gadolinium niobate (GdNbO4) (C2/c, monoclinic), zirconium dopant on a niobium site, 1-in-4 replacement by DFT-PBEsol -> cell length a 7.092 angstrom, b lattice parameter 10.98 angstrom, lattice parameter c 5.118 angstrom, avg. dopant–NN distance (4 neighbors) 2.014 angstrom, volume change per atom 0.514 %
Cd4O2TeSe (I-4, tetragonal) by revTPSS (remark: doubtful: it includes the strain energy of another functional's geometry) -> excess enthalpy over a mechanical mixture of I-42d Cd2OSe and I-42d Cd2OTe 5.121 meV atom⁻¹
Ta3Mo (I4/mmm), (100) surface, 4.6 Å film by EAM (force field) -> surface formation energy 2.1 J/m²
Mg2Cu4SiGeS6Se2 (Cm) by TASK -> calculated energy band gap 1.7 eV
Mn3N2 (I4/mmm) by DFT (r2SCAN) -> density of electronic states g(E) within roughly 0.4 eV on either side of the Fermi level 0.426 states/eV per atom, maximum local spin moment 3.269 Bohr magnetons; vs experimental value: ordered moment 3.4 μB (for Mn, 11 K, neutron powder diffraction)
TlBr2I (P6_3/mmc, hexagonal) by hybrid DFT (HSE06) -> calculated maximum bandgap in the neighbourhood of the Fermi energy 2.594 eV, calculated HOMO-LUMO gap 2.594 eV
SrPdAgSi2 (I-4m2), (100) surface, 8.7 Å film by hybrid DFT (HSE06) -> calculated energy band gap 0.0 eV
2H-copper(I) aluminate (P6_3/mmc, hexagonal), manganese dopant on a copper site, 1-in-8 replacement by r2SCAN+rVV10 -> total spin magnetic moment of the cell 4 Bohr magnetons, maximum local spin moment 3.536 Bohr magnetons
Ti4BiN2S (P-6m2), (11-20) surface, 8.0 Å film by hybrid DFT (HSE06) -> density of electronic states g(E) within roughly 0.2 eV on either side of the Fermi level 0.394 states/eV per atom
zinc silicon phosphide (ZnSiP2) (C2, monoclinic) by r2SCAN-L -> directionally averaged hole effective mass (harmonic mean) 0.307 m0; vs experimental value: ZnSiP2 (I-42d): hole mass 0.4 m_e
gallium aluminum arsenide (GaAl2As3) (P6_3mc, hexagonal), (10-10) slab, slab thickness = 6.9 Å by HSEsol -> calculated Eg (direct) 2.055 eV
Sc2PAs (P4/mmm), Sn substituting for As, 1 in 8 by optB88-vdW -> substitutional energy 2.8 eV
W6Mo intermetallic (C2/m, monoclinic), (110) slab, slab thickness = 8.7 Å by DFT-PBEsol -> surface formation energy 3.8 J/m²
barium calcium oxide (BaCaO2) (Pnma, orthorhombic), (010) slab, slab thickness = 5.5 Å by r2SCAN+rVV10 -> valence band maximum below the vacuum level 2.6 eV
potassium silver carbonate (KAgCO3) (Ibca, orthorhombic) by DFT (r2SCAN) -> cell length a 5.685 angstrom, b lattice parameter 5.882 angstrom, lattice parameter c 20.58 angstrom; vs experimental value: a = 5.775, b = 5.944, c = 20.389 Å (293 K, diffraction, on the paper's own axes)
thortveitite-type In2Ge2O7 (C2/m), Ag substituting for In, 1 in 6 by GW (G₀W₀@r2SCAN) (remark: doubtful) -> calculated maximum bandgap in the neighbourhood of the Fermi energy 1.977 eV; vs experimental value: undoped In2Ge2O7 (C2/m): band gap 4.43 eV